formula	space group	case	experimental value	functional	remark	result
ordered W$_{0.5}$Mo$_{0.5}$Se$_{0.5}$Te$_{1.5}$	P3m1	biaxial ε$_∥$ = +0.5%, (0001) plane	-	HSE06@PBE	doubtful: the step to a band edge, which was taken from another method's bands, may not hold here	calculated smallest direct gap 1.224 eV
TlI	-	ultrathin sheet	-	rev-vdW-DF2	-	electron affinity 2.69 eV
TiZrO4	Pmn21	-	TiZrO4 (orthorhombic, Pbcn): density = 5.15 g/cm³ (theoretical density from unit cell)	r2SCAN	-	density 4.823 g/cm³; mean distance to the nearest neighbour 1.994 Å; lattice constant a 3.131 Å; lattice constant b 9.470 Å; lattice constant c 4.717 Å; mean distance from the Ti site to its 6 nearest neighbours 1.988 Å
willemite-II Si$_3$N$_4$	-	-	Si3N4 (amorphous): band gap = 5.0 eV (298 K)	HSE06@PBE	-	calculated band gap 5.56 eV
SnZrHf$_2$O$_8$	P1	-	-	r2SCAN	doubtful	hole mass (harmonic mean over directions) 2.642 m_e
VGaO$_4$	Cmmm	-	-	PBEsol	-	electron effective mass 0.68 electron masses
SiC	R-3m	-	SiC (3C (zinc blende), F-43m): highest zone-centre phonon = 797.5 cm⁻¹ (292 K, FTIR reflectance)	PBE	without LO-TO splitting	highest zone-center phonon 877 cm⁻¹
Be$_2$Cd$_3$S$_5$	R3m	-	-	PBE+U	-	calculated band gap 1.61 eV
cubic SnK$_2$Cl$_6$	Fm-3m	-	-	WC	doubtful	hole mass (harmonic mean over directions) 1.433 m_e
1T-VTe$_2$	P-3m1	-	-	PBEsol	-	magnetic moment 0.19 μB per atom
TiVSi2	Pmm2	+1.2% biaxial strain in the (010) plane	-	MACE-MPA-0 (machine-learned potential)	-	volume 13.8 Å³ per atom
Pb$_3$Se$_2$Te	Immm	uniaxial strain ∥ [010]: -0.8%	-	GFN1-xTB (tight binding)	-	volume 27.1 Å³ per atom